Simulation summary

Formula  Symmetry  System  experimental value  Theory  Remark  Result
Hf4N  #221  [001] axis strained uniaxially by -2.25%  -  HSE06  -  average DOS within approximately ±0.2 eV of the Fermi level 0.770 states/eV per atom; strain energy 5.341 meV/atom; σ (uniaxial, tension positive) -4.245 GPa
SnSi4  #12  keeping the GeSi4 lattice  -  GGA-PBEsol  -  average DOS within approximately ±0.2 eV of the Fermi level 0.045 states/eV per atom
SnGe  #166  biaxial ε∥ = -2%, (0001) plane  -  GGA-PBEsol  -  average DOS within approximately ±0.2 eV of the Fermi level 0.189 states/eV per atom; average electron speed at the Fermi level 5.914 10⁵ m/s; strain energy 7.483 meV/atom; mean in-plane normal stress in the tension-positive convention -2.005 GPa
Ga2AlN2P  P3m1  +2% biaxial strain in the (11-20) plane  -  r²SCAN  -  average DOS within approximately ±0.2 eV of the Fermi level 0.059 states/eV per atom; orientationally averaged unscreened plasma frequency 1.750 eV; product of resistivity and electron mean free path, averaged over directions 101.0 10⁻¹⁶ Ω m²; strain energy 10.08 meV/atom; mean in-plane normal stress in the tension-positive convention 5.776 GPa
body-centered cubic vanadium  -  [111] axis strained uniaxially by -0.75%  -  r2SCAN+rVV10  doubtful: the average over energy may be far from the value at the Fermi level itself, and can even change the other way  average DOS within approximately ±0.2 eV of the Fermi level 1.671 states/eV per atom
PbGe  #8  -  -  HSE06  -  average DOS within approximately ±0.2 eV of the Fermi level 0.217 states/eV per atom
CdAgCu  I4mm  -  -  r²SCAN  -  average DOS within approximately ±0.2 eV of the Fermi level 0.261 states/eV per atom; average electron speed at the Fermi level 12.95 10⁵ m/s; orientationally averaged unscreened plasma frequency 9.066 eV; intraband plasma frequency ωp (E ∥ ab) 9.303 eV; bare c-axis plasma frequency ωp,c 8.575 eV; product of resistivity and electron mean free path, averaged over directions 8.251 10⁻¹⁶ Ω m²
AlB2-type chromium diboride  -  biaxial ε∥ = +1.5%, (11-20) plane  CrB2 (P6/mmm): ordered moment 0.5 μB (for Cr, in a cycloidal order, by neutron scattering, on a very thin sample)  SOGGA  -  average DOS within approximately ±0.2 eV of the Fermi level 0.877 states/eV per atom; average electron speed at the Fermi level 2.655 10⁵ m/s; spin polarization P close to the Fermi level 56.55 %; highest spin magnetic moment among all atomic sites 0.561 μB; strain energy 5.242 meV/atom; mean in-plane normal stress in the tension-positive convention 7.520 GPa
PdSbAs  #31  biaxial ε∥ = -0.8%, (001) plane  -  LDA  -  average DOS within approximately ±0.2 eV of the Fermi level 0.402 states/eV per atom; strain energy 1.807 meV/atom; mean in-plane normal stress in the tension-positive convention -1.713 GPa
dicalcium cuprate  #71  [100] axis strained uniaxially by -2%  -  HSE06  -  average DOS within approximately ±0.2 eV of the Fermi level 0.087 states/eV per atom; strain energy 2.903 meV/atom; σ (uniaxial, tension positive) -3.797 GPa
Rh2CuSi  #123  -  -  rev-vdW-DF2  -  average DOS within approximately ±0.2 eV of the Fermi level 0.413 states/eV per atom; average electron speed at the Fermi level 4.604 10⁵ m/s
NbNiCu2  #99  -  -  HSE06  -  average DOS within approximately ±0.2 eV of the Fermi level 0.460 states/eV per atom; average electron speed at the Fermi level 4.714 10⁵ m/s; polycrystalline shear modulus in the Voigt-Reuss-Hill approximation 54.69 GPa; Hill-averaged Young's modulus 147.1 GPa; elastic constant C11 222.5 GPa; elastic constant C12 122.8 GPa